Simulation summary

When InAlAsSb (space group Pmm2) (-2.4% biaxial strain in the (100) plane) is calculated with r2SCAN0, the theoretical direct band gap is 1.881 eV. We ran r²SCAN on MoNiGe (space group Pnma) and found that its DOS within ~0.4 eV of EF is 0.651 states/eV per atom. We ran HSE on Cd₂BaP₂ (cadmium barium phosphide) (space group #139) and found that its theoretical E_gap is 0.70 eV. As measured, Cd2BaP2 (P-3m1) has a band gap of 1.46 eV (powder, photoluminescence). When Ge₂Te₂SSe (space group #8) is calculated with rVV10, the average distance from S to its 2 nearest neighbors is 2.304 Å and the average distance from Te to its 2 nearest neighbors is 2.643 Å. When the Sc-Pd-Sn compound ScPdSn (space group #216) is calculated with DFT-LDA, the lowest zone-center optical phonon frequency (negative if imaginary) is 160.8 cm⁻¹. When Sc2HfN3 (space group P-3m1) is calculated with PET-OMat-S (machine-learned potential), the cell volume per atom is 11.6 Å3/atom. When Al₂PAs (space group #156) (+3% uniaxial deformation along [0001]) is calculated with GGA-PBEsol (remark: without LO-TO splitting), the highest-frequency Γ mode without LO–TO splitting is 407 cm⁻¹. We ran GW (G0W0 from r2SCAN) on BeMg₃Se₄ (beryllium magnesium selenide) (space group #121) (at the lattice parameters of BeMg₃S₄) and found that its theoretical direct band gap is 4.222 eV. We ran r²SCAN on NiCuTe (nickel copper telluride) (space group #216) and found that its lattice parameter a is 5.825 Å, its ρ_calc is 8.394 g/cc, its ⟨dNN⟩ is 2.522 Å, its distance from nickel to the closest atom in its first coordination shell is 2.522 Å and its longest center-to-vertex distance in the Ni coordination polyhedron is 2.522 Å. We ran rMS-RPBEl on Cu₂ScInW₄O₁₆ (space group #5) (remark: doubtful: it includes the strain energy of another functional's geometry) and found that its enthalpy of mixing ΔH_mix from the C2/c end members CuInW₂O₈ and CuScW₂O₈ is 0.335 meV atom⁻¹. We ran DFT-LDA on RbAs (space group Cmcm) and found that its DOS within ~0.2 eV of EF is 0.366 states/eV per atom. When In₂AlBAs₄ (space group #38) is calculated with r²SCAN (remark: doubtful: the result may have an error that comes from the set-up or the analysis), the avg. 1NN shell distance (As site) is 2.353 Å. We ran HSE on the Cu-In-Sn compound CuInSn (space group #131) and found that its lowest zone-center optical phonon frequency (negative if imaginary) is 62.76 cm⁻¹. We ran r²SCAN on WS3 (space group P4/ncc) and found that its frequency of the highest optical mode at Γ in the computed cell is 549.5 cm⁻¹. We ran evGW0@r2SCAN on ZrHfGeS₆ (space group #156) (at the lattice parameters of ZrTiGeS₆) and found that its theoretical E_gap is 1.26 eV. We ran GFN1-xTB (tight binding) on elemental ruthenium (Ru) (+3% uniaxial deformation along [11-20]) (remark: without LO-TO splitting) and found that its highest-frequency Γ mode without LO–TO splitting is 200 cm⁻¹.